DFT results

S3SeSr4 [Cmmm, orthorhombic] by HSE => mean atomic volume 28 Å³/atom
sodium chloride by AM05 => mean atomic volume 23 Å³/atom [lab value: volume 21.99 Å³/atom (293 K, diffraction)]
AgGaGeO4 [I-4] by GGA-PBEsol => mean atomic volume 15 Å³/atom
LiMgO4V [Cmcm, orthorhombic], under 5 GPa by HSE => mean atomic volume 10 Å³/atom [lab value: LiMgO4V (Cmcm) at ambient pressure: volume 10.80 Å³/atom (293 K, diffraction)]
In5Al2As4P3 [R3m] by r²SCAN => mean atomic volume 26 Å³/atom
Ir4Sb4TeSe3 [R3] by HSE => mean atomic volume 20 Å³/atom
half-Heusler TiPtGe [F-43m], +0.75% uniaxial strain along [110] by PET-OMAD-S (machine-learned potential) => mean atomic volume 17 Å³/atom
Au2CaSrZn [Imm2, orthorhombic], -1% axial strain in the [001] direction by r2SCAN+SOC => mean atomic volume 24 Å³/atom
Ag3Ba2LiY2 [I4mm, tetragonal], -1% axial strain in the [001] direction by MACE-MPA-0 (machine-learned potential) => mean atomic volume 29 Å³/atom
As3Ga5N2 [R3m, rhombohedral], under 6 GPa by MACE-MPA-0 (machine-learned potential) => mean atomic volume 17 Å³/atom
Ca2MnN2 [C2/m] by r2SCAN+rVV10 => mean atomic volume 15 Å³/atom
AlIr3V2 [P4/mmm, tetragonal] by GGA-PBEsol => mean atomic volume 13 Å³/atom
MgZn2Zr [P4/mmm, tetragonal] by PET-MAD-S 1.6 (machine-learned potential) => mean atomic volume 18 Å³/atom
HgPb2Se4Sn [P2/m, monoclinic] by HSE => mean atomic volume 27 Å³/atom
B2 RuV, +2% biaxial strain parallel to (110) by HSE => mean atomic volume 13 Å³/atom [lab value: unstrained RuV (Pm-3m): volume 13.37 Å³/atom (diffraction)]
AlCaPdSi2 [I-4m2, tetragonal], +2.4% biaxial strain parallel to (100) by r²SCAN => mean atomic volume 18 Å³/atom